Experimentally, Be(OH)2 (P212121) has a volume of 7.38 Å³/atom (diffraction).
Q: What does r2SCAN+rVV10 give for beryllium hydroxide [P42/nmc, no. 137]?
A: The mean atomic volume is 6.5 Å³ per atom.

Task: estimate the r2SCAN result for ThCoP [P63/mmc, no. 194].
Answer: net magnetization 0.00 μB per atom

Task: estimate the r2SCAN+rVV10 result for Li5Pd8Bi3 [Pm-3m, no. 221].
Answer: mean atomic volume 15.8 Å³ per atom

Task: estimate the r2SCAN result for ScRuP [P-62m, no. 189].
Answer: ΔEf -1.29 eV/atom